Simulation summary

- Mn2WN3 (Cm): r²SCAN bulk modulus K 125 GPa
- Nd2Fe2O3Se2 (I4/mmm): r²SCAN bulk modulus K 90 GPa
- hexagonal Y(OH)3 (#176): r²SCAN+rVV10 bulk modulus K 87 GPa
- Mn2HgSn (#12): r²SCAN+rVV10 bulk modulus K 73 GPa
- V8WGe (#88): r²SCAN bulk modulus K 204 GPa
- FeGaO3 (Cm): r²SCAN+U bulk modulus K 172 GPa; vs experiment: FeGaO3 (R3c): bulk modulus = 223 GPa (powder, synchrotron X-ray diffraction in a diamond anvil cell)
- Ti5Co2Pd13 (#12): r²SCAN bulk modulus K 189 GPa
- Nb6VGe (#200): r²SCAN bulk modulus K 178 GPa
- CaRuO4 (I41/amd): r²SCAN bulk modulus K 77 GPa
- Ca2SnS4 (#11): r²SCAN+rVV10 bulk modulus K 60 GPa
- BaCuB2O5 (#5): r²SCAN+U bulk modulus K 62 GPa
- CsCe(CN2)2 (C2/c): r²SCAN bulk modulus K 43 GPa
- AlPO4 (#2): r²SCAN bulk modulus K 33 GPa; vs experiment: AlPO4 (berlinite, P3121): bulk modulus = 29.3 GPa (single crystal, 298 K, adiabatic)
- LiMnSb (#129): r²SCAN+rVV10 bulk modulus K 34 GPa
- delta-NbN: r²SCAN bulk modulus K 326 GPa; vs experiment: bulk modulus = 319 GPa (on a polycrystal)
- CsKP2 (#19): r²SCAN+rVV10 bulk modulus K 22 GPa